DFT results

Within r2SCAN+rVV10, C3H11N11O3 (P-1, No. 2) is found to have a conduction-band effective mass of 19.00 m₀.
MoNb2Mg2O8 (C2/c, No. 15) was studied in r2SCAN+U, where its conduction-band effective mass equals 6.40 m₀.
Within r²SCAN, Cs2CuF6 (I4/mmm) is found to have a mean atomic volume of 20 Å³ per atom. As measured, Cs2CuF6 (Fm-3m) has a volume of 19.41 Å³/atom (diffraction).
Within r2SCAN+rVV10, Bi5S7 (C2/m, No. 12) is found to have a shear modulus μ of 14.7 GPa, a modulus of elasticity of 39.8 GPa, a ν of 0.35, a theoretical density of 6.84 g/cm^3, a modulus of hydrostatic compression of 43.1 GPa and an elastic anisotropy (universal index) of 0.78.
Within r2SCAN shifted to the HSE06 gap, LuSrGe4N7 (P63mc, No. 186) is found to have an ordinary refractive index at 589 nm of 2.30 and a refractive index along the c axis at 589 nm of 2.32.
Within r²SCAN, YNiGe3 (I4mm) is found to have an energy width ΔE of the hyperbolic window of 0.00 eV and an avg. Im ε_inter for λ from 800 to 2500 nm of 41.
Within r²SCAN, La2Pd6GaB (Pmmn) is found to have a density of states at the Fermi level of 0.42 per eV per atom.
Within r²SCAN, Al3CuRh2 (P4/mmm, No. 123) is found to have an average QTAIM atomic volume of Rh of 22.0 Å^3, an average QTAIM atomic volume of Cu of 17.3 Å^3 and an average QTAIM atomic volume of Al of 5.8 Å^3.
Within r²SCAN, InIr4Y5 (P4/mmm, No. 123) is found to have an occupation n_4d per Y atom of 2.1, a normalized first moment of the occupied Y 4d projected density of states about EF of -2.79 eV, an occupation n_5d per Ir atom of 8.1, a normalized first moment of the occupied Ir 5d projected density of states about EF of -2.66 eV, an occupation n_5s per In atom of 1.2 and a normalized first moment of the occupied In 5s projected density of states about EF of -5.49 eV.
MnMg3Se4 (P2/c, No. 13) was studied in r²SCAN, where its E_f equals -1.3 eV per atom.
Zn2AuAg2 (C2/m, No. 12) was studied in r²SCAN, where its mean Bader charge on silver atoms equals -0.04 e, its mean Bader charge on gold atoms equals -0.62 e and its mean Bader charge on zinc atoms equals 0.35 e.
Zn2Cu2Ba3P4 (P-3m1, No. 164) was studied in r²SCAN, where its fraction of incident sunlight absorbed by an opaque specimen equals 65 %, its light transmittance τv of a 10 nm layer equals 35 %, its energy width ΔE of the hyperbolic window equals 0.00 eV and its avg. Im ε_inter for λ from 800 to 2500 nm equals 0.96.
Al4Ga2Zn (P21/m, No. 11) was studied in r²SCAN, where its occupation n_3d per Zn atom equals 9.9, its normalized first moment of the occupied Zn 3d projected density of states about EF equals -7.78 eV, its occupation n_4s per Ga atom equals 1.2, its normalized first moment of the occupied Ga 4s projected density of states about EF equals -5.79 eV, its occupation n_4p per Ga atom equals 2.2 and its normalized first moment of the occupied Ga 4p projected density of states about EF equals -4.11 eV.
C10H5F3N4S (P-1) was studied in r2SCAN+rVV10, where its energy offset between the first and second valence bands equals 0.24 eV.
Zr3Pd4In2 (P-3m1) was studied in r²SCAN, where its mean atomic volume equals 18 Å³ per atom.
Within r²SCAN, OsCa3N3 (Cmcm, No. 63) is found to have a dNN(Os–N) of 1.88 angstrom and a dNN(Ca–N) of 2.36 angstrom.